First-principles data

When a neutral hydrogen interstitial in HfZrGeSnO8 in I-4 (24-atom cell) is calculated with PBEsol, the net spin magnetization integrated over the cell is 1 μB and the largest local spin magnetic moment μ_spin is 0.476 μB.
We ran PET-MAD-S 1.6 (machine-learned potential) on hexagonal WC (11-20) in P-6m2 (5.8 Å film) and found that its surface energy γ is 3.97 J m⁻². Experiment gives WC (P-6m2) a mean surface energy of 2.8 J/m².
We ran HSE06@PBE on the indium gallium phosphide In3GaP4 in Cm and found that its theoretical bandgap energy is 1.31 eV. Measurements on In0.75Ga0.25P (P63mc) find a band gap of 1.6 eV (nanostructure, 10 K, photoluminescence assigned to band-to-band emission).
We ran HSE06@PBE on the (11-20) surface of TlInS2-II in R-3m (5.8 Å film) and found that its ionization energy is 5.31 eV.
We ran PBEsol on a (100)-oriented surface of vanadium titanium germanide VTiGe2 in Immm (7.1 Å film) and found that its theoretical bandgap energy is 0.00 eV.
When the titanium ruthenium silicide TiRuSi in Pnma is calculated with PBE, the cell length a is 6.101 angstrom, the cell length b is 3.958 angstrom, the lattice parameter c is 7.242 angstrom, the crystal density is 6.724 g/cm³, the mean distance to the closest neighbouring atom is 2.499 angstrom and the shortest interatomic contact is 2.395 angstrom.
We ran PET-OMat-S (machine-learned potential) on the Zr-V-Zn compound Zr2VZn3 in R-3m and found that its B0 is 97 GPa.
When hexagonal InN (11-20) (7.2 Å film) is calculated with PW91, the theoretical bandgap energy is 0.53 eV. Experiment gives bulk InN (P63mc) a band gap of 0.7 eV (300 K, direct).